Simulation summary

Crystal & Symmetry & Case & Method & Remark & Computed E$_{g}$ (direct) [eV] & experiment \\
\hline
ordered Mg$_{0.8}$Zn$_{0.2}$S & R3m & under uniaxial strain of -1.5% in the [11-20] direction & PBEsol & - & 2.588 & - \\
ordered Ga$_{0.4}$Al$_{0.6}$P & Cm & in the unit cell of Ga$_{2}$Al$_{3}$As$_{5}$ & HSE06 & - & 2.545 & - \\
CsTlF2 & Amm2 & on the lattice of RbTlF2 & DD-r2SCANH & - & 5.546 & - \\
HgSb$_{2}$SeSCl$_{2}$ & Cm & - & rSCAN & - & 1.535 & - \\
ordered In$_{0.25}$Ga$_{0.75}$As$_{0.75}$Sb$_{0.25}$ & P3m1 & - & r2SCAN0 & doubtful & 0.822 & - \\
K$_{4}$InBrCl$_{4}$ & Cm & (001)-plane biaxial strain: +2.4% & B3PW91 & - & 4.583 & - \\
Sb$_{3}$Al$_{2}$N$_{3}$P$_{2}$ & Cm & - & HSE06 & - & 0.884 & - \\
MoF6 & P-31m & on the lattice of ReF6 & LDA & - & 3.825 & - \\
SbI$_{3}$Cl$_{8}$ & P-1 & - & PBEsol+D3(BJ) & - & 1.125 & - \\
β-trilithium tantalate & - & under uniaxial strain of +2% in the [001] direction & TASK & - & 5.878 & unstrained Li3TaO4 (C2/c): smallest direct gap = 4.85 eV (diffuse reflectance) \\
ordered Cs$_{0.5}$K$_{0.5}$Te$_{0.5}$Se$_{0.5}$ & P3m1 & under uniaxial strain of +1.2% in the [11-20] direction & PBEsol0 & - & 2.378 & - \\
W3MoO12 & I4mm & +2% biaxial strain in the (110) plane & vdW-DF3-opt1 & - & 0.359 & - \\